Computed values

Formula; Space group; Case; Method; Remark; Result; experimental value
Mg2IrAs; F-43m; -; r2SCAN+rVV10; -; magnetic moment 0.00 μB per atom; -
BaCdZnP2; P3m1; -; DD-r2SCANH with spin-orbit coupling; -; calculated band gap 1.38 eV; -
Sr2AgInP2H2; P-4m2; -; HSE06; with a line 90% as strong at 765 cm⁻¹; HSE06 frequency of the most intense IR mode 853 1/cm; -
TmAgSe2; P-3m1; carriers: holes; a model fitted to full electron-phonon transport (PBEsol, on bands fitted to HSE06's); -; p-type PF_max (averaged over directions, model fitted to full electron-phonon matrix elements) 7.2 μW/(cm K²); -
lead tin selenide PbSnSe2; P2_1/c, #14; temperature: 600, bands: hse06, carriers: electrons, doping: 19; r2SCAN's bands fitted to HSE06's (with spin-orbit coupling); -; band-gap energy of the bands employed, from HSE06 with spin-orbit coupling (SOC) 0.87 eV; -
Ca9Pd; R-3; -; r²SCAN; -; V/N 39.9 Å3/atom; -
nickel palladium oxide NiPdO2; Pmmm, #47; temperature: 300, mass of: O, mass: 32.0; Boltzmann equation in PET-MAD, on a structure that the potential relaxed and DFT didn't, with O's mass set to 32; -; "direction-averaged lattice thermal conductivity κ_lat at 300 K from the phonon BTE with a machine learning potential and one element's atomic mass altered 75.03 W/(m K); lattice thermal conductivity along the most conductive direction at 300 K from the Boltzmann transport equation (machine-learned potential, atomic mass of one element changed) 90.52 W/(m K); phonon thermal conductivity κ_ph in the lowest-κ direction at 300 K, from the Boltzmann equation with an ML potential and a modified mass for one element 66.62 W/(m K); κ_L,max/κ_L,min at 300 K with the mass of one element altered (MLIP, BTE) 1.36; average κ_L at 300 K without isotope scattering (MLIP, BTE, one element's mass altered) 80.65 W/(m K); mean frequency-normalised phonon broadening at 300 K from Boltzmann transport using an ML force field with one element's atomic mass artificially changed 0.37 %"; -
Cs6K4Pd3Pt2C10; P1; temperature: 300; r²SCAN; -; c-axis κ_lat at 300 K from first-principles Boltzmann transport (r²SCAN) 5.97 W/(m K); -
magnesium orthostannate (Mg2SnO4); Cmmm, #65; -; r²SCAN; -; "modulus of rigidity 74 GPa; Young's modulus 182 GPa"; -
BaMgMo3O8; P63mc; -; r²SCAN; -; ΔE_f -2.38 eV per atom; -
thortveitite-type scandium disilicate; -; temperature: 300; Boltzmann equation in PET-MAD, on a structure that the potential relaxed and DFT didn't; -; "mean lattice thermal conductivity κ_L at 300 K (BTE, machine learning potential) 9.75 W/(m K); lattice thermal conductivity (LTC) along the highest-LTC direction, MLFF-based BTE, 300 K 10.67 W/(m K); lattice contribution to the thermal conductivity at 300 K, minimized over direction (Boltzmann equation, ML interatomic potential) 8.84 W/(m K); lattice thermal conductivity anisotropy ratio κ_max/κ_min at 300 K (BTE, machine-learned potential) 1.21; isotropic average of κ_l at 300 K in the absence of isotopic disorder (MLFF-based Boltzmann transport calculation) 9.76 W/(m K); average phonon broadening relative to mode frequency at 300 K from the BTE with a machine-learning force field 1.84 %"; thermal conductivity 9.3 W/(m K) (polycrystal, 295 K, steady-state thermoreflectance)
BONH2; P2_12_12_1, #19; -; r²SCAN; -; ΔE_f -1.24 eV per atom; -
CoMn4N5; I4/m; -; r²SCAN; -; ΔE_f -0.43 eV per atom; -
lead bismuth telluride Pb3Bi2Te6; P3_112, #151; (11-23) face; r2SCAN+rVV10; -; surface energy per unit area 0.38 J/m2; -
calcium tungsten nitride Ca3WN3; Cmcm, #63; -; r²SCAN; -; "density 4.97 g/cm^3; energy relative to the most stable decomposition products 22 meV per atom; cohesive energy of the solid 5.17 eV per atom; electronic density of states at the Fermi level N(E_F) 0.34 per eV per atom"; -
TaTc intermetallic; Pm-3m, #221; (100) face; r²SCAN; -; surface energy per unit area 3.39 J/m2; -
Ta5SiSb2; I4/mcm; (110) surface; r2SCAN+rVV10; -; work function 4.30 eV; -
LiZnGaGeP2S2; P-421m; -; HSE06; -; calculated band gap 2.60 eV; -
zinc gallium telluride Zn9Ga4Te11; Pm, #6; (010) face; r²SCAN; -; surface energy per unit area 0.33 J/m2; -
MnGeTe2; R-3m, #166; -; r²SCAN; -; magnetic moment 0.00 μB per atom; -
potassium nickel fluoride KNiF5; P2_1, #4; -; r²SCAN; -; "density 3.47 g/cm^3; energy relative to the most stable decomposition products -27 meV per atom; cohesive energy of the solid 3.58 eV per atom"; -
W3Si2O12; C2/c; -; r2SCAN+U; -; "largest atomic magnetic moment 0.40 μB; J_s 0.00 T; energy advantage of parallel spin alignment over the best alternative arrangement -10 meV per magnetic atom"; -
Tl2Sc2Te3Se; R-3m, #166; -; r²SCAN; -; K_0 38 GPa; -
Cs2NaPd3IrTe6; R-3m, #166; -; HSE06; -; calculated minimum direct band gap 1.22 eV; -